Calculated properties

- CaCd2P2 (P-3m1): GW (G0W0 from PBE) calculated Eg 1.4 eV; vs lab value: band gap = 1.58 eV (powder, photoluminescence)
- Y2C (R-3m), at 4.5 GPa: GGA-PBEsol electron-phonon resistivity at 300 K 48 μΩ-cm; vs lab value: Y2C (R-3m) at ambient pressure: resistivity = 217 μΩ cm (polycrystal, 300 K)
- sulvanite copper niobium sulfide (P-43m): PET-OMAD-S (machine-learned potential) bulk modulus B 43 GPa
- Ta3Ru2Ga (P4/mmm): r²SCAN lowest optical-branch frequency at the BZ center (negative for an imaginary mode) 65.03 1/cm
- hexagonal nickel sulphide: r²SCAN ΔEf -0.4 eV atom⁻¹; vs lab value: formation enthalpy = -92.8 kJ/mol (NiAs type, 298 K)
- Zr3TaC4 (Pm-3m): GGA-PBEsol (remark: doubtful) ΔE_mix vs. Fm-3m ZrC and Fm-3m TaC -15.08 meV atom⁻¹
- BaMg2As2 (P-3m1), on the lattice of BaMg2Sb2: GW (G0W0 from PBEsol) calculated direct band gap 1.383 eV
- GaAlP2 (P3m1): LDA volume per atom 20 Å³/atom
- hexagonal diamond elemental silicon, +0.8% uniaxial strain along [11-20]: HSE calculated direct band gap 1.615 eV; vs lab value: unstrained Si (phase not stated): smallest direct gap = 3.4 eV (4 K)
- SrPb3F8 (Pm-3m): GGA-PBEsol polycrystalline transverse sound velocity 1.922 km/s, elastic-constant Debye temperature TD 251.2 K
- CaF2-type platinum dialuminide, at 4.5 GPa: AM05 (remark: without LO-TO splitting) highest Γ-point phonon frequency 321 1/cm
- B11 TiAg (P4/nmm): PET-OMAD-S (machine-learned potential) modulus of rigidity (Hill average) 32.36 GPa, polycrystalline Young's modulus (Hill) 88.49 GPa, elastic constant C11 188.2 GPa, elastic constant C12 48.05 GPa, elastic constant C13 91.24 GPa, elastic constant C33 165.0 GPa
- TiZrC2 (I41/amd), on the lattice of HfZrC2: PW91 average DOS within approximately ±0.2 eV of the Fermi level 0.157 states/eV per atom
- TiW2 (P-3m1): GGA-PBEsol elastic-constant Debye temperature TD 326.0 K
- rock salt tantalum(IV) carbide (Fm-3m), +2.4% uniaxial strain along [001]: GGA-PBE calculated Eg 0.0 eV
- TiTaSi2 (R-3m): WC average DOS within approximately ±0.2 eV of the Fermi level 0.604 states/eV per atom, average vF 4.049 10⁵ m/s
- WGeTi (I4mm): GGA-PBEsol ρ0λ averaged over transport directions 18.09 10⁻¹⁶ Ω m², basal-plane ρλ 20.47 10⁻¹⁶ Ω m², c-axis resistivity–mean free path product 14.68 10⁻¹⁶ Ω m², Poisson's ratio (Voigt–Reuss–Hill average) 0.277, longitudinal sound speed in the polycrystalline material 5.501 km/s, polycrystalline transverse sound velocity 3.055 km/s
- AgMo3 (P4/mmm): r²SCAN (remark: without LO-TO splitting) highest Γ-point phonon frequency 259 1/cm
- CaI2 (Pnnm): GGA-PBEsol elastic-constant Debye temperature TD 140.0 K
- ZrTa3C4 (Pm-3m): GGA-PBEsol volume per atom 11 Å³/atom
- In2AlN3 (I-4m2), +3.6% uniaxial strain along [001]: GGA-PBEsol lowest optical-branch frequency at the BZ center (negative for an imaginary mode) 98.41 1/cm, direction-averaged lattice contribution to the thermal conductivity at 300 K 69.06 W/m-K, 300 K lattice thermal conductivity (LTC) transverse to the c axis 80.19 W/m-K, mean κ_lat of the monoisotopic crystal at T = 300 K 69.60 W/m-K
- rock salt silver monobromide: GGA-PBEsol calculated direct band gap 2.578 eV; vs lab value: AgBr (phase not stated): smallest direct gap = 4.44 eV (4.2 K, exciton peak plus binding energy, optical absorption)
- tetragonal germanium disulphide (I-42d): PET-OMat-S (machine-learned potential) direction-averaged lattice contribution to the thermal conductivity at 300 K 6.017 W/m-K, 300 K lattice thermal conductivity (LTC) transverse to the c axis 5.603 W/m-K, c-axis phonon thermal conductivity κph at T = 300 K 6.845 W/m-K, mean κ_lat of the monoisotopic crystal at T = 300 K 6.151 W/m-K
- MgZnO2 (P3m1), +2% biaxial strain in the (0001) plane: PET-OMat-S (machine-learned potential) strain energy per atom 5.577 meV atom⁻¹, mean in-plane stress σ∥ (positive = tensile) 3.500 GPa